First-principles data

SCAN predicts that KYHf$_{2}$Te$_{6}$ (space group Amm2, no. 38) has a calculated band-gap energy of 0.00 eV.
Experimentally, CoO (Fm-3m) has an ordered moment of 3.8 μB (NaCl type, for Co, extrapolated to 0 K). vdW-DF-cx gives rock-salt CoO (space group Fm-3m) (remark: not the ground state) a maximum site-projected spin moment of 2.287 μ_B.
PET-OMat-S (machine-learned potential) predicts that Hg2STe (space group P3m1) has a V/N of 31.9 A^3/atom.
PBE+U gives Ba$_{2}$Co$_{3}$O$_{5}$ (space group Immm, no. 71) a heat of formation of -1.91 eV/atom.
Measurements on Ga2PAs (alloy, F-43m) find a band gap of 2.0 eV (300 K). HSE03 gives Ga2PAs (space group P3m1) a calculated band-gap energy of 1.34 eV.
MACE-MPA-0 (machine-learned potential) predicts that In$_{5}$Ga$_{2}$Sb$_{7}$ (space group R3m, no. 160) (remark: without LO-TO splitting) has a highest phonon wavenumber at q = 0 (without LO–TO splitting) of 191 1/cm.
GGA-PBE gives TiNb$_{2}$MoCo$_{8}$ (space group P$\bar{4}$m2, no. 115) (+2% biaxial strain in the (100) plane) a magnetic moment per atom of 0.41 μ_B/atom.
PET-OMat-S (machine-learned potential) predicts that fluorite-type PtSn2 (space group Fm-3m) (-0.8% biaxial strain in the (001) plane) has a strain energy per atom of 0.670 meV per atom and an average in-plane stress (tensile positive) of -0.622 GPa.
rev-vdW-DF2 predicts that WMo3Te8 (space group Imm2) (+1.5% shear strain between [001] and [010]) has an average nearest-neighbor distance of 2.731 Å, a shortest Te–neighbor distance in the first coordination shell of 2.729 Å and a distance from tellurium to the furthest atom in its first coordination sphere of 2.737 Å.
GGA-PBE predicts that TaPb$_{2}$CGe$_{2}$ (space group P3m1, no. 156) (at 1 GPa) has a relative change in volume ΔV/V$_{0}$ of -1.979 %.
r2SCAN meta-GGA gives GaSb (space group I$\bar{4}$m2, no. 119) a V/N of 23.4 A^3/atom.
GGA-PBEsol gives CuAu-type InGaP$_{2}$ a lattice parameter a of 3.988 Å, a cell parameter along the c axis of 5.690 Å, a density ρ of 4.522 g/cm3 and an average nearest-neighbor distance of 2.417 Å.
HSE06@PBE gives inverse spinel Mg$_{2}$SnO$_{4}$ (space group Imma, no. 74) (+1.5% shear strain between [010] and [001]) a calculated minimum direct band gap of 4.157 eV.
DFT-LDA gives BiTaC$_{2}$ (space group P3m1, no. 156) (on the lattice of BiVC2) a calculated band-gap energy of 0.00 eV.
GGA-PBE predicts that Pt$_{2}$Fe$_{3}$ (space group I4/mmm, no. 139) has a magnetic moment per atom of 1.82 μ_B/atom.
Experimentally, TiCu (P4/mmm) at ambient pressure has a volume of 14.08 Å³/atom (diffraction). r2SCAN meta-GGA predicts that TiCu (space group P$\bar{6}$m2, no. 187) (at 4.5 GPa) has a V/N of 13.7 A^3/atom.